Computed values

Within GW (G0W0@PBEsol), Nb2AuAl (I4/mmm) is found to have a calculated band gap of 0.00 eV.
Within HISS, Fe2Pd3Pt3 (Fmmm) is found to have a calculated band gap of 0.00 eV.
TaMoC2 (P-6m2) (+6.75% shear strain between [0001] and [11-20]) was studied in PBEsol, where its calculated band gap equals 0.00 eV.
Rb4Mg2SnSi (Amm2) (on the lattice of Cs4Mg2SnSi) was studied in HSE06, where its calculated band gap equals 0.21 eV.
Cs4Au2AsP (Amm2) (-2.4% strain applied along the [100] axis) was studied in M06, where its calculated band gap equals 2.06 eV.
VPt3 (I4/mmm) (on the lattice of VAg3) was studied in HSE06, where its calculated band gap equals 0.00 eV.
C12H6N2O2S2 (P2_1/c) was studied in GW (G0W0@r2SCAN), where its calculated band gap equals 2.54 eV.
Within DD-RSH-CAM, Li2CaMgCl6 (R3) is found to have a calculated band gap of 8.86 eV.
Within r2SCANh, BaSiOSe2 (P212121) is found to have a calculated band gap of 4.10 eV.
RbLuS2 (P6_3/mmc) was studied in HLE17, where its calculated band gap equals 3.60 eV. In the lab, RbLuS2 (R-3m) shows a band gap of 4.0 eV (doped, band edge in photoluminescence excitation).
Within r2SCAN, Y2Pt (Pnma) is found to have a calculated band gap of 0.00 eV.
Within PBEsol, La4ZnCd2HgSi4 (C2) (pressurized to 6 GPa) is found to have a calculated band gap of 0.00 eV.
Within HISS, Sr4Cu6AlGa (Fmm2) is found to have a calculated band gap of 0.00 eV.
Within HISS, InNi8CuSn2 (P3m1) is found to have a calculated band gap of 0.00 eV.
Within PBEsol, SrAlB2O6 (R-3) (pressurized to 6 GPa) is found to have a calculated band gap of 0.00 eV.
Sn2Pb3Si3 (Amm2) was studied in SCAN+rVV10, where its calculated band gap equals 0.00 eV.
CuInGa4Se8 (P-42m) was studied in PBEsol0, where its calculated band gap equals 1.91 eV.
NCl (F-43m) was studied in r2SCAN+rVV10, where its calculated band gap equals 0.00 eV.
Within HSE06, Ge3Se4 (C2/m) is found to have a calculated band gap of 0.00 eV.
Within HSE03, InGaAs2 (P-4m2) (on the lattice of InGaSb2) is found to have a calculated band gap of 0.00 eV. As measured, unstrained Ga0.5In0.5As (alloy, F-43m) has a band gap of 0.75 eV.
Within PBEsol, Pd4CuIn (F-43m) (on the lattice of Ni4CuIn) is found to have a calculated band gap of 0.00 eV.
Within vdW-DF3-opt2, Sn5S7 (P-3m1) is found to have a calculated band gap of 0.00 eV.
C6H3Cl3 (C2/c) (at 4 GPa) was studied in TASK, where its calculated band gap equals 3.95 eV.
Within HSE06, dialuminum trisulfide (Al2S3) (I4_1md) (in the unit cell of Al2Se3) is found to have a calculated band gap of 4.07 eV. As measured, unstrained Al2S3 (α, P61) has a band gap of 4.1 eV (300 K).
H3Te2 (P1) was studied in B3LYP, where its calculated band gap equals 2.74 eV.
Within DD-r2SCANH, Te2SeSO8 (Cm) (-2.4% uniaxial deformation along [100], cell otherwise fixed) is found to have a calculated band gap of 5.01 eV.
Within HSEsol, Pb2Zn2SeTe3 (P-4m2) is found to have a calculated band gap of 0.51 eV.
Within HSE06, Y3Ru2Zn4 (C2/m) ((001) plane strained biaxially by +2%) is found to have a calculated band gap of 0.00 eV.
Within r2SCAN+rVV10, Sr2NiPt3Si4 (P-4m2) is found to have a calculated band gap of 0.00 eV.
Ca2CoPt3 (R-3m) was studied in HSE06 (remark: not the ground state), where its calculated band gap equals 0.00 eV.
Within HSE06, BaYb2NiO5 (Immm) (+1.5% uniaxial strain along [001]) (remark: 4f levels left out) is found to have a calculated band gap of 3.39 eV.
Y2TaNbO8 (P2) was studied in HSE06, where its calculated band gap equals 5.14 eV.